With DFT-PBEsol, we obtain for ScNbSi2 in Pmn21 (biaxially strained by -1.2% in the (010) plane) a lattice parameter a of 3.615 angstrom, a cell length b of 6.948 angstrom, a c lattice constant of 5.067 angstrom, a calculated density of 5.064 g/cc, a ⟨dNN⟩ of 2.505 angstrom and a shortest bond length from Si to its first coordination sphere of 2.389 angstrom.
With DFT-PBE, we obtain for NaFeAs in P4/nmm (biaxially strained by -1% in the (001) plane) a lattice parameter a of 3.915 angstrom, a c lattice constant of 7.048 angstrom, a calculated density of 4.727 g/cc, a ⟨dNN⟩ of 2.584 angstrom, a shortest bond length from Na to its first coordination sphere of 2.979 angstrom and a longest Na–X distance (X = first-shell neighbor) of 3.218 angstrom. In the lab, unstrained NaFeAs (tetragonal 111-type, P4/nmm) shows a = 3.947 Å.
With DFT-PBEsol, we obtain for SnGeSi2O8 in Immm a lattice parameter a of 5.751 angstrom, a cell length b of 6.153 angstrom, a c lattice constant of 6.313 angstrom, a calculated density of 5.583 g/cc, a ⟨dNN⟩ of 1.826 angstrom and a shortest bond length from Si to its first coordination sphere of 1.785 angstrom.
With DFT-PBE, we obtain for TaW2Mo2C5 in P3m1 (at 3 GPa) a lattice parameter a of 2.932 angstrom, a c lattice constant of 14.21 angstrom, a calculated density of 12.56 g/cc, a ⟨dNN⟩ of 2.195 angstrom, a shortest bond length from C to its first coordination sphere of 2.172 angstrom and a longest C–X distance (X = first-shell neighbor) of 2.265 angstrom.